First-principles data

The (11-20) surface of Al2CO in P-6m2 (6.9 Å film) was studied in DFT (PBEsol), where its electron affinity equals 3.0 eV. A V_N[0] center (next to 4 Sc) in AlGaSc₂N₄ in P3m1 (32 atoms per supercell) was studied in DFT (PBEsol), where its mean outward shift of the defect site's first shell of neighbours equals 0.024 Å and its largest shift of a host atom equals 0.120 Å. Within vdW-DF2, a two-dimensional (2D) nanosheet of Ta₂PdS₃Se₃ in Cm (1L) is found to have a density of states within about 0.2 eV of the Fermi level of 0.113 states/eV per atom. Within rVV10, TiSnSe4 in P2/m is found to have a lattice constant a of 5.980 Å, a lattice constant b of 3.738 Å, a lattice constant c of 6.758 Å, a density of 5.304 g/cm³, a mean distance to the nearest neighbour of 2.640 Å and a β of the conventional cell of 90.29 °. A (100) slab of ordered Ga₀.₄Al₀.₆Sb in C2 (d_slab = 14.5 Å) was studied in DFT (PBE), where its ionization potential equals 4.5 eV. A (100) slab of GaIn₂As₃ in I4̄m2 (d_slab = 4.2 Å) was studied in DFT (PBE), where its computed band gap equals 1.1 eV. Al substituting for Ga in GaBAs2 in R3m (1 in 7) was studied in DFT (r2SCAN) (remark: doubtful: it includes the strain energy of another functional's geometry), where its substitution energy equals -0.2 eV. Within PBE+D3(BJ), a V_Sb[0] center in BiSbTe₃ in R3m (35 atoms per supercell) is found to have a mean outward shift of the defect site's first shell of neighbours of -0.045 Å and a largest shift of a host atom of 0.131 Å. C40 NbSi2 in P6422 was studied in DFT (PBEsol), where its energy of formation equals -0.7 eV per atom. When it is measured, the formation enthalpy is -32.1 kcal/mol (298 K). A N_O center (next to 4 Be) in ZnBe₃O₄ in Amm2 (1 in every 16 substituted) was studied in SevenNet-0 (machine-learned potential), where its substitution energy equals 4.8 eV. A sheet of WSSe in P-3m1 (4 layers) was studied in HSE06@PBE, where its ionization potential equals 5.4 eV. A (001) slab of ordered Si₀.₅Ge₀.₅ in Pmma (d_slab = 11.2 Å, hydrogen termination) was studied in DFT (PBEsol) (remark: doubtful: it includes the strain energy of another functional's geometry), where its surface energy relative to the bulk and H2 molecules equals 0.569 J/m². Within DFT (PBEsol), a two-dimensional (2D) nanosheet of boron nitride in P6̄m2 (1L) is found to have an electron affinity of 1.3 eV. Measurements on BN (cubic, F-43m) find an electron affinity of -0.3 eV. Within DFT (PBEsol), Be₂MgN₂ in P3̄m1 is found to have a lattice constant a of 2.940 Å, a lattice constant c of 5.065 Å, a density of 3.081 g/cm³, a mean distance to the nearest neighbour of 1.851 Å and a mean distance from N to its 4 nearest neighbours of 1.767 Å. As measured, it has a = 2.955, c = 5.088 Å (diffraction). A (010) slab of lithium indium diselenide in Pna2₁ (d_slab = 8.6 Å) was studied in DFT (PBE), where its ionization potential equals 6.0 eV. Within DFT (PBEsol), a (100) slab of In₂Sc₃YN₆ in C2/m (d_slab = 9.8 Å) is found to have an electron affinity of 4.2 eV. A N_O center (site 2 of 2) in Co₂Sr₂O₅ in P4/mmm (dopant: N, 20%) was studied in LAK, where its net spin moment of the cell equals 6.085 μB and its largest spin moment on one atom equals 2.288 μB. Within DFT (PBE), a Ga_Ag center in B2 AgLu (1 in every 16 substituted) is found to have a density of states within about 0.4 eV of the Fermi level of 0.608 states/eV per atom. A neutral S-on-Se antisite (site 2 of 3) in Ga4Se3S in P3m1 (under +2% of biaxial strain in the (0001) plane, 32-atom cell, from the pure elements) was studied in PBE+D3 (remark: doubtful: it includes the strain energy of another functional's geometry), where its defect formation energy equals -0.3 eV. Within DFT (r2SCAN), a neutral Zr-on-Ni antisite in D019 ZrNi3 in P63/mmc (24-atom cell, Ni-rich) is found to have a defect formation energy of 4.0 eV. Within DFT (PBE), a (100) slab of germanium arsenide in I4mm (d_slab = 5.6 Å) is found to have a mean distance to the nearest neighbour of 2.497 Å, a distance between the film's outermost nuclei of 3.510 Å and a shortest distance between two atoms of 2.474 Å. GdGa3O6 in R3 was studied in MACE-MPA-0+D3(BJ) (machine-learned potential), where its volume equals 11 Å³ per atom. Within DFT (r2SCAN), a V_Ge[0] center (site 8 of 8) in SiGe₂ in P3m1 (36-atom cell, Ge-rich growth conditions) (remark: doubtful) is found to have a defect formation energy of 2.8 eV. A (101̄0) slab of 2H-zinc selenide (d_slab = 3.5 Å) was studied in DFT (PBE), where its ionization potential equals 5.8 eV. Experimentally, ZnSe (F-43m) has an ionisation energy of 6.7 eV (approximate value). Within HSEsol, a Liᵢ[0] center in YScSi₂O₇ in C2 (33 atoms per supercell) is found to have a computed widest gap near the Fermi level of 6.188 eV, a computed gap between filled and empty levels of 0.259 eV, a net spin moment of the cell of 1 μB and a largest spin moment on one atom of 0.445 μB. Within DFT (r2SCAN), a (100) slab of PdRuGe₂ in P2₁ (d_slab = 4.8 Å) is found to have an electron affinity of 4.6 eV. Within DFT (PBEsol), a (100) slab of C54 titanium disilicide (d_slab = 7.1 Å) is found to have a surface energy of 2.4 J/m². Within DFT (PBEsol), a (001) slab of rock-salt scandium nitride in Fm3̄m (d_slab = 6.8 Å) is found to have a surface energy of 1.5 J/m². Nb3S4 in P63/m was studied in SevenNet-0 (machine-learned potential), where its volume equals 20 Å³ per atom. Within DFT-LDA, a two-dimensional (2D) nanosheet of InSbSeTe₂ in R3m (2L) (remark: doubtful) is found to have an ionization potential of 4.7 eV. A two-dimensional (2D) nanosheet of tellurium monoiodide was studied in PBEsol+D3, where its ionization potential equals 5.4 eV. Within hybrid DFT (HSE06), Y3CdAlS7 in P63 is found to have a computed band gap of 3.2 eV.